First-principles data

Q: What does r2SCAN+D3(BJ) give for SiSe2F5 [C2/m] ([100]–[010] shear strain: +1.5%)?
A: The mean distance to the nearest neighbour is 1.841 Å, the shortest distance from Se to its first shell of neighbours is 2.345 Å and the longest distance from Se to its first shell of neighbours is 2.717 Å.

Q: What does HSE06+D3(BJ) give for Ga4Al4TeSe7 [P3m1] ([11-20] axis strained uniaxially by +1%)?
A: The volume is 24.4 Å³ per atom.

Q: What does GGA-PBEsol give for LiAgCl2 [P-4m2]?
A: The bulk modulus is 30 GPa.

Task: estimate the r2SCAN meta-GGA result for magnesite (MgCO3) [R-3c] (-4.5% uniaxial strain along [1-100]).
Answer: lowest optical phonon at the zone centre (negative if imaginary) 210.4 cm⁻¹, mean lattice thermal conductivity at 300 K 18.53 W/(m K) and mean lattice thermal conductivity at 300 K with a single isotope of each element 18.92 W/(m K)
When unstrained MgCO3 (magnesite, R-3c) is measured, the thermal conductivity is 5.82 W/(m K) (298 K, natural).

Task: estimate the GGA-PBEsol result for Y3NiCu2Al3 [P-62m].
Answer: calculated band gap 0.00 eV

Task: estimate the TASK result for BeCd2S3 [Cmc21].
Answer: calculated smallest direct gap 3.561 eV

Task: estimate the SevenNet-l3i5 (machine-learned potential) result for FeNiP [P4/nmm] (remark: without LO-TO splitting).
Answer: top optical phonon 460 cm⁻¹

Q: What does PET-OMAD-S (machine-learned potential) give for TaMoPt2 [Cmmm]?
A: The shear modulus (Hill average) is 146.3 GPa, the Young's modulus (Hill average) is 373.6 GPa, the Poisson's ratio (Hill average) is 0.277, the longitudinal speed of sound in a polycrystal is 5.121 km/s, the transverse speed of sound in a polycrystal is 2.844 km/s and the elastic Debye temperature is 379.8 K.

Task: estimate the DFT-LDA result for ZrAuZn4 [P6/mmm].
Answer: density of states within about 0.2 eV of the Fermi level 0.407 states/eV per atom

Q: What does SCAN0 give for InN [F-43m]?
A: The calculated smallest direct gap is 1.424 eV.
As measured, InN (F-43m) has a band gap of 0.61 eV (zincblende, direct).

Q: What does HSE06 hybrid DFT give for PtNi4 [I4/m] (uniaxial ε_[110] = -4.5%, ε_⊥ = 0)?
A: The net moment is 0.77 μB per atom.

Q: What does GGA-PBEsol give for Mg4Zn4S7Se [P3m1] (remark: without LO-TO splitting)?
A: The top optical phonon is 404 cm⁻¹.

Task: estimate the HSE06 hybrid DFT result for BaMn2SbAs [I4mm] (remark: not the ground state; doubtful: it relaxed to a cell whose proportions differ from the given one's by over 8%).
Answer: net moment 1.98 μB per atom

Q: What does HSE06 hybrid DFT give for BaSrTiSeS3 [P21]?
A: The highest zone-centre vibration of the computed cell is 470.4 cm⁻¹.

Q: What does GGA-PBEsol give for alpha′-Ag3In [Pm-3m] ([110]–[001] shear strain: +5.4%) (remark: without LO-TO splitting)?
A: The top optical phonon is 165 cm⁻¹.

Task: estimate the GGA-PBEsol result for FrYSe2 [R-3m] ([11-20] axis strained uniaxially by -1.6%).
Answer: lowest optical phonon at the zone centre (negative if imaginary) 48.36 cm⁻¹

Task: estimate the GGA-PBEsol result for RbIBr2 [R-3m] (in the unit cell of KIBr2).
Answer: calculated smallest direct gap 2.138 eV

Q: What does MACE-MPA-0 (machine-learned potential) give for spinel CdAl2O4?
A: The energy of formation is -2.58 eV per atom.
Experimentally, it has a formation enthalpy of -1917 kJ/mol (298 K, Kubaschewski's thermochemical tables).

Q: What does HSE06 hybrid DFT give for AuZn [Pmma] (in the unit cell of AuAg)?
A: The calculated band gap is 0.00 eV.
As measured, unstrained AuZn (CsCl type, Pm-3m) has a band gap of 0 eV (a metal, no gap).

Q: What does SOGGA11 give for ReMoB2 [Amm2]?
A: The volume is 10.4 Å³ per atom.

Q: What does rVV10 give for ordered ZrS1.25Se0.75 [Cm]?
A: The energy of formation is -1.38 eV per atom.

Task: estimate the r2SCAN+SOC result for HfFeNiSi2 [I-4m2] (-0.8% uniaxial strain along [001]).
Answer: volume 13.2 Å³ per atom

Q: What does r2SCAN meta-GGA give for ScRhAgAu [Pmmm]?
A: The density is 11.36 g/cm³, the mean distance to the nearest neighbour is 2.778 Å, the lattice constant a is 3.871 Å, the lattice constant b is 3.984 Å, the lattice constant c is 4.289 Å and the mean distance from the Ag site to its 12 nearest neighbours is 2.865 Å.

Task: estimate the PET-MAD-S 1.6 (machine-learned potential) result for Hg2MgSTe2 [Cm].
Answer: volume 31.4 Å³ per atom

Q: What does r2SCAN meta-GGA give for L21 TaFe2Al?
A: The calculated band gap is 0.70 eV.

Task: estimate the WC result for Ba3GeS3O2 [Cmm2] (remark: doubtful: it includes the strain energy of another functional's geometry).
Answer: energy of formation -1.93 eV per atom

Q: What does r2SCAN meta-GGA give for Sc2RuPd [Fm-3m]?
A: The volume is 16.9 Å³ per atom.

Q: What does HSE06 hybrid DFT give for BaN2 [C2/c]?
A: The volume is 18.5 Å³ per atom.
As measured, it has a volume of 18.39 Å³/atom (295 K, diffraction).

Task: estimate the r2SCAN meta-GGA result for ordered BaS0.2Se0.8 [Immm] ([010] axis strained uniaxially by +2.4%).
Answer: energy relative to the unstrained cell 4.971 meV/atom and uniaxial stress, positive in tension 1.759 GPa

Q: What does r2SCAN+rVV10 give for Hf2SSe2Te [P3m1]?
A: The density is 7.233 g/cm³, the mean distance to the nearest neighbour is 2.662 Å, the lattice constant a is 3.769 Å, the lattice constant c is 12.59 Å and the mean distance from the Hf site to its first shell of neighbours is 2.631 Å.

Task: estimate the r2SCAN meta-GGA result for Ni3S [Cmcm].
Answer: lowest optical phonon at the zone centre (negative if imaginary) 81.20 cm⁻¹

Q: What does GFN1-xTB (tight binding) give for InAlPAs [R3m] (-0.5% biaxial strain in the (0001) plane)?
A: The energy relative to the unstrained cell is 0.462 meV/atom and the mean in-plane stress, positive in tension is -0.608 GPa.